First-principles data

## C15 HfZn$_{2}$, (001) in-plane biaxial strain of -0.8%
LDA results
volume: 14.8 Å³/atom
measured: unstrained HfZn2 (Fd-3m): volume 16.34 Å³/atom (diffraction)

## YBi2O4Cl (P4/mmm)
PBEsol results
volume: 16.3 Å³/atom
measured: volume 16.46 Å³/atom (diffraction)